Simulation summary

- Ac2CaO4 (I4/mmm): PBEsol ΔEf -3.04 eV/atom
- Hg5SSeTe3 (R3m): PBEsol ΔEf -0.14 eV/atom
- VRe2 (I4/mmm): optB88-vdW ΔEf -0.21 eV/atom
- AlB3N3P (R3m): HSE06 ΔEf -0.65 eV/atom
- Ti2GeC (R3m): r²SCAN+SOC ΔEf -0.89 eV/atom
- IrPtAl2 (Cmme): HSE06 ΔEf -1.02 eV/atom
- VTlOBr3Cl (P1): LDA ΔEf -1.49 eV/atom
- ordered In0.5Ga0.5Sb (P3m1): PBEsol ΔEf -0.07 eV/atom
- Al2NiPt (P4/mmm): PBEsol ΔEf -0.81 eV/atom
- W3Ta2Hf (Amm2): PBEsol ΔEf 0.02 eV/atom
- GeS2 (P63/mmc): optB88-vdW (remark: doubtful: it includes the strain energy of another functional's geometry) ΔEf -0.02 eV/atom; vs measured: GeS2 (phase not stated): formation enthalpy -125.4 kJ/mol (298 K)
- Al2AgLiTe3Se (Cm): LDA (remark: doubtful: it includes the strain energy of another functional's geometry) ΔEf -0.53 eV/atom
- IrGe (Pnma): r²SCAN-L ΔEf -0.30 eV/atom; vs measured: formation enthalpy -0.3431 eV/atom (direct synthesis calorimetry)
- PtSi2 (Fm-3m): PBEsol ΔEf -0.50 eV/atom
- TaZrC (P31m): GAM ΔEf -0.14 eV/atom
- Hf3Se5Te (P3m1): PET-MAD-S 1.6 (machine-learned potential) (remark: doubtful: it includes the strain energy of another functional's geometry) ΔEf -1.45 eV/atom
- TaCs2OBr5 (I4mm): PBEsol ΔEf -1.76 eV/atom
- LaSeF (P63mc): PBEsol ΔEf -2.85 eV/atom
- Ti2MoAl2 (Amm2): AM05 (remark: doubtful: it includes the strain energy of another functional's geometry) ΔEf -0.24 eV/atom
- InRbS2 (I4/mcm): AM05 ΔEf -0.87 eV/atom
- AlScSi (P-62m): optB88-vdW (remark: doubtful: it includes the strain energy of another functional's geometry) ΔEf -0.55 eV/atom
- AlW2MoN4 (P3m1): HSE06 ΔEf -0.31 eV/atom
- PtIrCu2 (Fm-3m): MACE-MPA-0 (machine-learned potential) ΔEf 0.13 eV/atom
- Ti5Ru4Al (P4/mmm): r²SCAN+SOC ΔEf -0.74 eV/atom
- Zn2HgS2Se (Imm2): PBEsol ΔEf -0.57 eV/atom
- Ag2B2Te3Se (C2): HSE06 ΔEf 0.04 eV/atom
- BiBa (P-6m2): SCAN (remark: doubtful: it includes the strain energy of another functional's geometry) ΔEf -1.01 eV/atom
- ZrNbNiSi3 (Amm2): HSE06 ΔEf -0.53 eV/atom
- Ru3Cu3NbTa2Ti3 (Cmm2): r²SCAN+rVV10 ΔEf -0.28 eV/atom
- Ru4GeSi3 (R3): PBEsol ΔEf -0.60 eV/atom
- GeHgSeTe (P-6m2): r2SCAN (remark: doubtful: it includes the strain energy of another functional's geometry) ΔEf 0.02 eV/atom
- Mg4Al (Immm): HSE06 ΔEf 0.02 eV/atom